Calculated properties

With SevenNet-l3i5 (machine-learned potential), we obtain for orthorhombic Bi1 K1 Na1 Nb1 O6 (space group Pmmm, #47) a cell volume per atom of 14.0 Å³ per atom. Calculations on trigonal Cd1 Mg1 O4 Zn2 (space group P3m1, #156) (-3% uniaxial strain along [1-100]) with PBEsol yield a hole effective mass m_h* harmonically averaged over directions of 0.473 m_0, an E_strained − E_unstrained of 3.585 meV per atom and a uniaxial stress (+ tensile, − compressive) of -2.770 GPa. With WC, we obtain for a two-dimensional (2D) nanosheet of Mo1 S4 V1 (-1% uniaxial strain in its plane, at right angles to a shortest lattice vector) a DOS within ~0.2 eV of E_F of 0.536 states/eV per atom. Calculations on monoclinic tungstia (space group P21/c, #14) (-2% uniaxial strain along [010]) with PBEsol yield an E_strained − E_unstrained of 2.042 meV per atom and a uniaxial stress (+ tensile, − compressive) of -2.299 GPa. Calculations on trigonal Hg1 In1 Pt1 (space group P3m1, #156) (P3m1 order with 67% unlike pairs) with LDA (remark: doubtful: it includes the strain energy of another functional's geometry) yield a formation enthalpy of -0.24 eV per atom. Calculations on LiCuBr2 (space group P-4m2) (+0.75% biaxial strain in the (001) plane) with PBE+D3(BJ) (remark: without LO-TO splitting) yield a highest optical phonon frequency at Γ of 338 cm^-1. Calculations on tetragonal hafnium(IV) silicate (HfSiO4) (space group P-4m2, #115) with PBE yield a cell volume per atom of 10.4 Å³ per atom. When HfSiO4 (I41/amd) is measured, the volume is 10.73 Å³/atom (diffraction). Calculations on tetragonal Al1 Sb2 Tl1 (space group P-4m2, #115) (on the lattice of InAlSb2) with MACE-MPA-0+D3(BJ) (machine-learned potential) yield a C44 of 22.11 GPa, a Poisson's ratio (Voigt–Reuss–Hill average) of 0.376, an aggregate compressional wave velocity V_P of 3.625 km s⁻¹, a speed of sound (shear waves, polycrystal) of 1.615 km s⁻¹ and a Debye temperature Θ_D from the average sound velocity of 171.5 K. With rev-vdW-DF2, we obtain for WPI (space group P-6m2) a unit-cell parameter a of 3.374 Å, a lattice constant c of 12.38 Å, a D_calc of 9.292 g/cm^3 and an average nearest-neighbour interatomic distance of 2.631 Å. Calculations on tetragonal In1 Mn1 Ni2 (space group P42/mmc, #131) with PBE yield a D_calc of 8.467 g/cm^3, an average nearest-neighbour interatomic distance of 2.579 Å, a unit-cell parameter a of 6.161 Å and a lattice constant c of 5.933 Å. With LDA, we obtain for orthorhombic In1 Na3 Se2 (space group Pmmm, #47) a formation enthalpy of -0.58 eV per atom. Calculations on rock-salt zirconium(III) nitride with PBEsol yield a cell volume per atom of 11.8 Å³ per atom. Experimentally, ZrN (Fm-3m) has a volume of 11.99 Å³/atom (diffraction). With LDA, we obtain for Cr2As (space group P4/nmm) (+2% biaxial strain in the (001) plane) a unit-cell parameter a of 3.528 Å, a lattice constant c of 6.105 Å, a D_calc of 7.821 g/cm^3, an average nearest-neighbour interatomic distance of 2.416 Å, a shortest Cr–X distance (X in the first shell) of 2.385 Å and a maximum distance from Cr to its first-shell neighbors of 2.651 Å. In experiments on unstrained Cr2As (P4/nmm), the density is 7.04 g/cm³. In experiments on unstrained Cr2As (tetragonal, P4/nmm), a = 3.61, c = 6.33 Å. With PBE+D3(BJ), we obtain for monoclinic Hf2 Se3 Te3 Zr1 (space group Cm, #8) (-2% uniaxial strain along [010]) a maximum distance from Hf to its first-shell neighbors of 2.879 Å and a mean transverse strain ε_trans of 0.415 %. With HSE06, we obtain for rhombohedral Ga1 O4 Tl1 Zn1 (space group R3m, #160) (at 4.5 GPa) a calculated lowest direct bandgap of 2.044 eV. With PBE+D3(BJ), we obtain for AuBiAsF (space group P3m1) (remark: doubtful: the cell's symmetry or starting geometry may have kept it from a lower structure) a cell volume per atom of 24.0 Å³ per atom. With LDA, we obtain for LuInTa2O8 (space group P2) a cell volume per atom of 11.9 Å³ per atom. With PBE, we obtain for tetragonal Hg1 Pb1 S2 (space group P-4m2, #115) a cell volume per atom of 31.5 Å³ per atom. With r2SCAN, we obtain for LaYPt4Si4 (space group Cmmm) a unit-cell parameter a of 6.053 Å, a length of lattice vector b of 9.943 Å, a lattice constant c of 6.043 Å, a D_calc of 10.23 g/cm^3, an average nearest-neighbour interatomic distance of 2.584 Å and a shortest Pt–X distance (X in the first shell) of 2.405 Å. Calculations on monoclinic C1 Ge3 Si3 Sn1 (space group Pm, #6) with r2SCAN yield a shortest Sn–X distance (X in the first shell) of 2.263 Å and a maximum distance from Sn to its first-shell neighbors of 2.263 Å. Calculations on CaF2-type cobalt disilicide (at 3 GPa) with PBEsol yield a DOS within ~0.2 eV of E_F of 0.332 states/eV per atom, a ⟨v_F⟩ of 7.656 10⁵ m/s, an intraband plasma frequency ω_p (isotropic average) of 6.529 eV and a ⟨ρλ⟩ (orientational average) of 9.127 10⁻¹⁶ Ω m². Measurements on CoSi2 (Fm-3m) at ambient pressure find a plasma energy of 5.8 eV (optical). With SevenNet-0 (machine-learned potential), we obtain for cubic Ca3 F3 P1 (space group Pm-3m, #221) a B_0 of 57 GPa. With LDA, we obtain for marcasite-type iron diselenide (space group Pnnm, #58) a B_0 of 150 GPa. When FeSe2 (Pnnm) is measured, the bulk modulus is 121.6 GPa (marcasite type (ferroselite), single crystal, 298 K, second-order Birch-Murnaghan fit to 46 GPa, X-ray diffraction under pressure). With PET-OMAD-S (machine-learned potential), we obtain for tetragonal Bi2 Sn1 Te4 (space group I-4m2, #119) (at 1 GPa) a cell volume per atom of 33.1 Å³ per atom. With GLLB-SC, we obtain for trigonal In2 N4 Sc1 Y1 (space group P3m1, #156) (-3% biaxial strain in the (11-20) plane) a calculated lowest direct bandgap of 1.774 eV. With PBEsol, we obtain for rhombohedral Pb2 S1 Se1 (space group R-3m, #166) (at 0.5 GPa) (remark: without LO-TO splitting) a highest optical phonon frequency at Γ of 191 cm^-1. Calculations on B1 potassium bromide with HSE06 yield a calculated lowest direct bandgap of 5.722 eV. Measurements on it find a band gap of 7.5 eV. Calculations on orthorhombic B4 N3 P1 (space group Imm2, #44) with LDA yield a CBM effective mass of 0.32 m_0. With PET-OMAD-S (machine-learned potential), we obtain for monoclinic Hf3 N4 Zr1 (space group C2/m, #12) (C2/m order with 46% unlike pairs) a formation enthalpy of -1.95 eV per atom. With r2SCAN, we obtain for tetragonal Al1 Ga1 Mn2 Sn2 (space group P4mm, #99) a formation enthalpy of -0.09 eV per atom. With LDA, we obtain for monoclinic Al4 Se3 Te3 (space group P2/m, #10) (+1.5% biaxial strain in the (001) plane) a calculated bandgap energy of 0.00 eV. Calculations on VNiSi (space group F-43m) with LDA yield a formation enthalpy of -0.38 eV per atom.